SrPbNb₂O₆ (space group P4/mmm, tetragonal) (-2% uniaxial strain along [001]) was studied in PET-MAD-S 1.6 (machine-learned potential), where its V/N equals 13.1 Å3/atom.
B₇N₆P (space group I4̄m2, tetragonal) was studied in PBE, where its density of states N(E) averaged over approximately E_F ± 0.4 eV equals 0.026 states/eV per atom.
In experiments on Zr2Ag (I4/mmm), the volume is 21.08 Å³/atom (diffraction). Within EAM (force field), Zr₂Ag (space group I4/mmm, tetragonal) (remark: doubtful: it relaxed to a cell whose proportions differ from the given one's by over 8%) is found to have a V/N of 21.4 Å3/atom.
InGaAlSb₃ (space group P3m1, trigonal) was studied in PET-OMAD-S (machine-learned potential), where its bulk modulus equals 47 GPa.
Cu₂CdHfO₄ (space group C2/m, monoclinic) (+2% biaxial strain in the (001) plane) was studied in MACE-MPA-0 (machine-learned potential), where its total energy per atom referenced to zero strain equals 7.561 meV per atom and its average in-plane stress (σ_xx + σ_yy)/2 (tensile > 0) equals 4.076 GPa.
ScInN₂ (space group Pmn2₁, orthorhombic) (+1.6% uniaxial strain along [001]) was studied in MACE-MPA-0 (machine-learned potential), where its V/N equals 15.5 Å3/atom.
Cd2SeTe (space group R-3m) (-1.2% uniaxial strain along [0001]) was studied in revPBE+D3(BJ), where its density of states N(E) averaged over approximately E_F ± 0.2 eV equals 0.311 states/eV per atom, its average Fermi velocity equals 4.404 10⁵ m/s, its total energy per atom referenced to zero strain equals 0.719 meV per atom and its uniaxial tensile stress (negative in compression) equals -0.691 GPa.
Within PBE+U, ScCu₂GaO₄ (space group P3̄1m, trigonal) is found to have a theoretical electronic band gap of 1.86 eV.
V₁₂AlSn₃ (space group Pmmm, orthorhombic) (+2.25% biaxial strain in the (100) plane, other dimensions held) was studied in r2SCAN, where its theoretical electronic band gap equals 0.00 eV.
K₅AgS₃ (space group P6̄2m, hexagonal) (+1.5% biaxial strain in the (0001) plane) was studied in PET-OMat-S (machine-learned potential), where its total energy per atom referenced to zero strain equals 2.466 meV per atom and its average in-plane stress (σ_xx + σ_yy)/2 (tensile > 0) equals 0.751 GPa.
PbZnSSe (space group P3m1, trigonal) was studied in PBE+U, where its min. optical phonon freq. at Γ (imag. as negative) equals 27.79 cm-1 and its one-third of the trace of the high-frequency dielectric tensor equals 7.407.
Within r2SCAN, Cd₃SSe₂ (space group I4̄m2, tetragonal) is found to have a min. optical phonon freq. at Γ (imag. as negative) of 40.16 cm-1.
Within r2SCAN, Sn₃In₂O₆ (space group I4/mmm, tetragonal) is found to have a theoretical electronic band gap of 0.40 eV.
FeSe (space group Cmme) was studied in rev-vdW-DF2, where its d_max from Se to its first coordination shell equals 2.331 Å.
Within PBEsol, Pb₃Si₅ (space group C222, orthorhombic) (on the lattice of Pb3Ge5) is found to have a density of states N(E) averaged over approximately E_F ± 0.2 eV of 0.475 states/eV per atom.
Measurements on unstrained La2O3 (Ia-3) find a volume of 18.62 Å³/atom (diffraction). Within PBEsol, La₂O₃ (space group P6/mmm, hexagonal) (-2% biaxial strain in the (0001) plane) is found to have a V/N of 21.6 Å3/atom.